Crystal; Symmetry; System; experiment; Method; Remark; Valence band maximum below the vacuum level [eV]
TlF; -; (010)-oriented film, approx. thickness 9 Å, K instead of the outermost Tl; -; rVV10; -; 4.90
RbAgF2; #166; (10-10) face, t_film = 7.1 Å; -; HSE03; -; 5.96
RbAuS2; #63; (100) face, t_film = 14.2 Å; -; mBEEF; -; 4.66
CaTiO3; #148; (10-11) face, t_film = 13.1 Å; -; r2SCAN+rVV10; -; 5.28
Ga3PAs2; #36; (010) face, t_film = 10.2 Å; -; r2SCAN+SOC; -; 5.13
Sr2ZnPAs; #36; (100) face, t_film = 6.3 Å; -; GAM; -; 3.45
ordered In0.75Ga0.25Se; #8; 2D form, 2 layers thick; -; rVV10; doubtful; 5.65
Ti2N2O; Cmc21; (010) surface, 6.0 Å film; -; PBEsol; -; 4.83
CdSe; Pmmn; (100) surface, 10.8 Å film; CdSe (P63mc): ionisation energy 6.62 eV (photoemission); HISS; -; 6.63
In2SnSe; I-42d; (110) surface, 4.5 Å film; -; r2SCAN; -; 4.99
BaIn2Te4; #125; (101) face, t_film = 5.4 Å; -; r2SCAN; -; 5.36
MgS2C2O6F6; R-3; sheet, 2 layers; -; vdW-DF-cx; -; 8.14